DFT results

compound	space group	system	method	result	measured
hexagonal ZrSe	P63/mmc, no. 194	-	PW91	theoretical bandgap energy 0.00 eV	-
CaMgF4	P4/mmm	-	LDA	theoretical bandgap energy 6.34 eV	-
monoclinic Ga6P4SbAs	Pm, no. 6	-3.6% biaxial strain in the (001) plane	GGA-PBEsol	longest Sb–neighbour distance in the first coordination sphere 2.581 Å; out-of-plane strain normal to (001) 1.756 %	-
orthorhombic AlTaO4 (aluminum tantalate)	Cmmm, no. 65	-	mBJ	theoretical bandgap energy 3.23 eV	-
tetragonal KLaRu2O6	P4/mmm, no. 123	+2.4% shear strain between [110] and [001]	AM05	electronic DOS in a window of about ±0.2 eV centered on the Fermi energy 0.702 states/eV per atom	-
rhombohedral In3GaP3As	R3m, no. 160	-2% biaxial strain in the (0001) plane	GGA-PBEsol	out-of-plane strain normal to (0001) 1.179 %	-
Cd3S2Te	C2/m	+1.5% shear strain between [010] and [100]	GGA-PBEsol	theoretical bandgap energy 0.00 eV	-
C11b niobium disilicide	-	-	r²SCAN	electronic DOS in a window of about ±0.2 eV centered on the Fermi energy 0.287 states/eV per atom; ⟨vF⟩ 7.342 10⁵ m/s	-
orthorhombic YSc2N3	Cmcm, no. 63	-2.25% uniaxial strain along [010], other dimensions held	GGA-PBE	lowest q = 0 optical phonon frequency ν_opt (minus sign if imaginary) -99.63 1/cm	-
orthorhombic CoFe	Imma, no. 74	started as C2/m	PET-OMat-S (machine-learned potential)	mean atomic volume 11.4 Å^3/atom	CoFe (Pm-3m): volume 11.66 Å³/atom (diffraction)
GeSi2O6	C222	+1% biaxial strain in the (100) plane	PET-OMat-S (machine-learned potential)	mean atomic volume 15.0 Å^3/atom	-
GePb2	P-3m1	-	GGA-PBE	electronic DOS in a window of about ±0.2 eV centered on the Fermi energy 0.237 states/eV per atom	-
hexagonal CsNiCl3 (cesium nickel chloride)	P63/mmc, no. 194	-1.2% uniaxial strain along [0001]	GGA-PBEsol	mean atomic volume 25.2 Å^3/atom	unstrained CsNiCl3 (P63/mmc): volume 25.93 Å³/atom (100 K, diffraction)
rhombohedral BaNi2P2O8	R-3, no. 148	-	PBE+U	total magnetic moment per atom 0.00 Bohr magnetons per atom	-
hexagonal HfNbC2	P-6m2, no. 187	-	PET-OMat-S (machine-learned potential)	formation energy -0.16 eV atom⁻¹	-
Ga5ScN6	R3	-	MACE-MPA-0+D3(BJ) (machine-learned potential)	incompressibility 162 GPa	-
orthorhombic AlGa2N3	Fmm2, no. 42	-	optB88-vdW	mh* (harmonic average over directions) 1.039 mₑ	-
B31 nickel monosilicide	-	-2.4% biaxial strain in the (010) plane	GGA-PBEsol	longest Ni–neighbour distance in the first coordination sphere 2.639 Å; out-of-plane strain normal to (010) 3.094 %	-
hexagonal SrNi2Ag3	P6/mmm, no. 191	+0.5% biaxial strain in the (0001) plane	MACE-MPA-0 (machine-learned potential)	strain energy 0.302 meV per atom; direction-averaged in-plane stress σip (positive for tension) 0.495 GPa	-
monoclinic Hf2ZrGeO8	P2/m, no. 10	-	HSE06	theoretical bandgap energy 4.33 eV	-
FePt2In	P4/mmm	-	GGA-PBE	mean atomic volume 16.0 Å^3/atom	-
trigonal Y2Au2MgSn	P3m1, no. 156	-	revPBE	mean atomic volume 24.4 Å^3/atom	-
tetragonal CaNbO2S	P4/mmm, no. 123	on the lattice of SrNbO2S	MACE-MPA-0 (machine-learned potential)	incompressibility 115 GPa	-
LaNi2Ge2	I4/mmm	+1% uniaxial strain along [001]	r²SCAN	lowest q = 0 optical phonon frequency ν_opt (minus sign if imaginary) 32.17 1/cm	-